formula & symmetry & case & theory & result & experiment \\
\hline
Ni$_{2}$AgSn & F$\bar{4}$3m & - & GGA-PBE & lowest optical phonon at the zone centre (negative if imaginary) 123.4 cm⁻¹ & - \\
MgZn2-type BaMg$_{2}$ & - & - & revPBE & density of states within about 0.4 eV of the Fermi level 0.813 states/eV per atom & - \\
WO3 & P4/nmm & - & GGA-PBEsol & volume 13.9 Å³ per atom & volume 13.83 Å³/atom (diffraction) \\
InB$_{2}$AlN$_{4}$ & P$\bar{4}$m2 & - & GGA-PBE & density 4.971 g/cm³; mean distance to the nearest neighbour 1.745 Å; lattice constant a 2.880 Å; lattice constant c 8.840 Å; mean distance from the B site to its 4 nearest neighbours 1.666 Å & - \\
ordered Ge$_{0.125}$Si$_{0.875}$ & R3m & -2% biaxial strain in the (0001) plane & CHGNet 0.3.0 (machine-learned potential) & volume 20.3 Å³ per atom & - \\
ordered CdSe$_{0.375}$Te$_{0.625}$ & Pm & Pm order with 54% unlike pairs & r²SCAN & volume 32.8 Å³ per atom & - \\
ordered Sn$_{0.25}$Si$_{0.25}$Ge$_{0.5}$ & P$\bar{4}$m2 & +2% biaxial strain in the (001) plane & PBE0 & computed band gap 0.91 eV & - \\
K$_{2}$SnWO$_{6}$ & P4/mmm & - & TPSS & density of states within about 0.2 eV of the Fermi level 0.087 states/eV per atom & - \\
H3AlSe3 & P212121 & - & MACE-MPA-0 (machine-learned potential) & formation energy -0.25 eV per atom & - \\
BaPbHfZrO6 & Pmmm & +2% uniaxial strain along [010] & r²SCAN & lattice constant a 4.156 Å; lattice constant b 6.012 Å; lattice constant c 5.853 Å; density 8.066 g/cm³; mean distance to the nearest neighbour 2.252 Å; shortest distance from Pb to its first shell of neighbours 2.926 Å & - \\
ordered ZnSe$_{0.5}$Te$_{0.5}$ & R$\bar{3}$m & - & MACE-MPA-0 (machine-learned potential) & formation energy -0.31 eV per atom & - \\
Li$_{6}$CdIn$_{5}$ & P3m1 & -2.4% biaxial strain in the (0001) plane, other dimensions held & MACE-MPA-0 (machine-learned potential) & energy relative to the unstrained cell 7.081 meV/atom; mean in-plane stress, positive in tension -2.559 GPa & - \\
ordered Sn$_{0.125}$Si$_{0.875}$ & R3m & +1% biaxial strain in the (0001) plane & GGA-PBE & strain normal to the (0001) plane -0.390 % & - \\
CdLa4OS6 & P6_3mc & - & GGA-PBE & density 5.308 g/cm³; mean distance to the nearest neighbour 2.595 Å; lattice constant a 9.537 Å; lattice constant c 6.960 Å; mean distance from the Cd site to its 3 nearest neighbours 2.658 Å & - \\
CdZnW$_{2}$O$_{8}$ & P2 & at 5 GPa & PET-OMat-S (machine-learned potential) & volume 12.0 Å³ per atom & - \\
ordered GaP$_{0.5}$As$_{0.5}$ & Cm & +1.5% uniaxial strain along [100] & GGA-PBEsol & lattice constant a 14.78 Å; lattice constant b 3.903 Å; lattice constant c 9.309 Å; density 4.734 g/cm³; mean distance to the nearest neighbour 2.383 Å; shortest distance from P to its first shell of neighbours 2.361 Å & - \\